Simulation summary

crystal & symmetry & functional & volume [A^3/atom] & experimental value \\
\hline
triclinic ordered GaAlTe₂.₅Se₀.₅ & P1, no. 1 & HSE06 & 30.9 & - \\
orthorhombic La₂PdAs & Cmcm, no. 63 & PBEsol & 26.8 & - \\
MoWVSnS8 & Cm & rVV10 & 19.6 & - \\
trigonal LiAg₃Lu₄Te₈ & P3̄m1, no. 164 & SCAN+rVV10 & 27.1 & - \\
orthorhombic ZrCoGe & Pnma, no. 62 & PET-OMat-S (machine-learned potential) & 15.6 & - \\
tetragonal Fe₈Ni & I4/mmm, no. 139 & EAM (force field) & 11.5 & - \\
orthorhombic AgInTe₂ & Pna2₁, no. 33 & MACE-MPA-0 (machine-learned potential) & 35.2 & AgInTe2 (I-42d): volume 33.02 Å³/atom (diffraction) \\
tetragonal Ti₄NiPt & P4/mmm, no. 123 & BEEF-vdW & 15.5 & - \\
trigonal CoPdNi₂ & P3m1, no. 156 & r2SCAN & 11.9 & - \\
monoclinic Au₂ZnAgPd₄In₄ & Cm, no. 8 & PBEsol & 16.9 & - \\
Li2PdI6 & P-31m & rVV10 & 32.3 & - \\
triclinic ordered ZnSi₀.₇₅Ge₀.₂₅O₃ & P1̄, no. 2 & PBEsol & 8.6 & - \\
orthorhombic Sr₂SiO₄ & Fddd, no. 70 & r2SCAN & 15.2 & - \\
tetragonal ErCo₂Ge₂ & I4/mmm, no. 139 & PBEsol & 15.2 & - \\
monoclinic RbHgF₂Br & P2₁/m, no. 11 & r2SCAN & 25.8 & - \\
Ti2RuCoSi2 & Pmn21 & PBEsol & 13.5 & - \\
LaO2 & Immm & r2SCAN+rVV10 & 16.3 & - \\
orthorhombic Mg₃SSe₂ & Immm, no. 71 & r2SCAN & 19.5 & - \\
LaYGeSe & R3m & r2SCAN & 27.6 & - \\
orthorhombic Hf₄SiC₂ & Cmcm, no. 63 & PBEsol & 15.1 & - \\
rhombohedral CoPt₂Cu₂ & R3m, no. 160 & PBEsol & 12.9 & - \\
In3GaSb4 & Amm2 & HISS+SOC & 34.6 & - \\
hexagonal HfNbCS & P6̄m2, no. 187 & r2SCAN & 14.3 & - \\
monoclinic ordered Cu₂Si₀.₅Ge₀.₅Te₃ & Cm, no. 8 & HSEsol & 25.7 & - \\